First-principles data

Task: estimate the HSE06 result for Ruddlesden-Popper ZrBa2O4 (P = 6 GPa).
Answer: theoretical smallest valence-to-conduction band gap at the same k-point 4.821 eV

Task: estimate the r2SCAN result for B20 RuSi (under biaxial strain of +1.5% in the (001) plane).
Answer: theoretical smallest valence-to-conduction band gap at the same k-point 0.379 eV
When unstrained RuSi (P213) is measured, the band gap is 0.31 eV (activated resistivity).

Task: estimate the DD-RSH-CAM result for PdLiNaF6 in P312.
Answer: theoretical smallest valence-to-conduction band gap at the same k-point 8.853 eV

Q: What does r2SCAN give for Al3As2Sb in I-4m2 (under biaxial strain of -1.5% in the (001) plane)?
A: The theoretical smallest valence-to-conduction band gap at the same k-point is 1.625 eV.

Q: What does LDA give for PbSi5 in C2/m (under biaxial strain of +1.2% in the (001) plane) (remark: doubtful: the gap is so narrow that the bands may be crossed or inverted)?
A: The theoretical smallest valence-to-conduction band gap at the same k-point is 0.038 eV.

Q: What does HSE06 give for Pb2ZnCaAs4 in I-4?
A: The theoretical smallest valence-to-conduction band gap at the same k-point is 0.206 eV.

Q: What does HISS give for ScSnIO6 in P312 (-1.2% biaxial strain in the (0001) plane)?
A: The theoretical smallest valence-to-conduction band gap at the same k-point is 2.720 eV.

Task: estimate the TPSS result for HfSn2GeO8 in C2/m.
Answer: theoretical smallest valence-to-conduction band gap at the same k-point 2.163 eV

Task: estimate the HISS result for Cd2SeTe in R3m.
Answer: theoretical smallest valence-to-conduction band gap at the same k-point 1.329 eV

Task: estimate the HSE06 result for Pt3Hf3Ge2C in I-4m2.
Answer: theoretical smallest valence-to-conduction band gap at the same k-point 0.260 eV

Q: What does DD-r2SCANH give for WN2 in Fd-3m ((001) in-plane biaxial strain of +3.6%, no out-of-plane cell relaxation)?
A: The theoretical smallest valence-to-conduction band gap at the same k-point is 1.001 eV.

Task: estimate the HSE06 result for Zn2PbO4 in Cmmm (on the lattice of Zn2SnO4).
Answer: theoretical smallest valence-to-conduction band gap at the same k-point 1.909 eV

Q: What does DD-RSH-CAM give for ordered BaS0.5Te0.5 in R-3m?
A: The theoretical smallest valence-to-conduction band gap at the same k-point is 3.110 eV.

Task: estimate the r2SCAN result for Ruddlesden-Popper TiSr2O4 ([001], [110] shear strain component = +1.5%).
Answer: theoretical smallest valence-to-conduction band gap at the same k-point 2.594 eV

Q: What does HSE06@PBE give for ferroelectric NaNO2 (P = 2.5 GPa)?
A: The theoretical smallest valence-to-conduction band gap at the same k-point is 4.494 eV.
When NaNO2 (Imm2) at ambient pressure is measured, the optical gap is 3.22 eV (77 K, optical absorption onset).

Q: What does r2SCAN50 give for InTlAg2I4 in P2/m (using the Na2TlInI4 cell parameters)?
A: The theoretical smallest valence-to-conduction band gap at the same k-point is 4.796 eV.

Q: What does HSE06 give for AlGaInSb3 in C2221?
A: The theoretical smallest valence-to-conduction band gap at the same k-point is 1.008 eV.

Task: estimate the WC result for PbScAgO4 in I-4 (using the AgScGeO4 cell parameters) (remark: doubtful: the gap is so narrow that the bands may be crossed or inverted).
Answer: theoretical smallest valence-to-conduction band gap at the same k-point 0.411 eV

Q: What does HSE06 give for ordered In0.4Al0.6As0.8Sb0.2 in Cm?
A: The theoretical smallest valence-to-conduction band gap at the same k-point is 1.462 eV.

Task: estimate the HSE06 result for Zn2GeSiSb3As in P1.
Answer: theoretical smallest valence-to-conduction band gap at the same k-point 0.873 eV

Task: estimate the r2SCAN-L result for YSc4GaN6 in P-3m1.
Answer: theoretical smallest valence-to-conduction band gap at the same k-point 1.346 eV

Task: estimate the r2SCAN+rVV10 result for NiK4Sb2S8 in P-1.
Answer: theoretical smallest valence-to-conduction band gap at the same k-point 1.243 eV

Q: What does DD-RSH-CAM give for Al4N3P in Cm ([010], [100] shear strain component = +0.75%)?
A: The theoretical smallest valence-to-conduction band gap at the same k-point is 1.591 eV.

Q: What does HSE06 give for wurtzite ZnTe (+0.75% axial strain in the [11-20] direction)?
A: The theoretical smallest valence-to-conduction band gap at the same k-point is 2.222 eV.
Experimentally, ZnTe (P63mc) has a band gap of 2.3 eV (nanostructure, micro-photoluminescence of single nanowires at room temperature).

Task: estimate the PBEsol result for CuBa2O2F in R-3m (under biaxial strain of +2% in the (0001) plane).
Answer: theoretical smallest valence-to-conduction band gap at the same k-point 2.137 eV

Task: estimate the CAM-B3LYP result for ordered Cs0.5Na0.5MgP in P4mm.
Answer: theoretical smallest valence-to-conduction band gap at the same k-point 4.575 eV

Task: estimate the DD-RSH-CAM result for HfCd2O4 in C2/m ((001) in-plane biaxial strain of +2.25%, no out-of-plane cell relaxation).
Answer: theoretical smallest valence-to-conduction band gap at the same k-point 4.153 eV

Task: estimate the HSE06 result for BaCN2 in R-3m.
Answer: theoretical smallest valence-to-conduction band gap at the same k-point 5.110 eV

Q: What does HSE06 give for NbBiO4 in P2/c (using the InNbO4 cell parameters)?
A: The theoretical smallest valence-to-conduction band gap at the same k-point is 3.142 eV.
Experiment gives unstrained NbBiO4 (P-1) a band gap of 3.36 eV (powder, diffuse reflectance).

Q: What does HSE06 give for SnHfO4 in C2/m?
A: The theoretical smallest valence-to-conduction band gap at the same k-point is 4.857 eV.

Task: estimate the HSE06 result for BaTe in Pm-3m (-0.5% biaxial strain in the (001) plane).
Answer: theoretical smallest valence-to-conduction band gap at the same k-point 1.698 eV

Task: estimate the LDA result for Al2ZnSiN4 in Pm.
Answer: theoretical smallest valence-to-conduction band gap at the same k-point 2.671 eV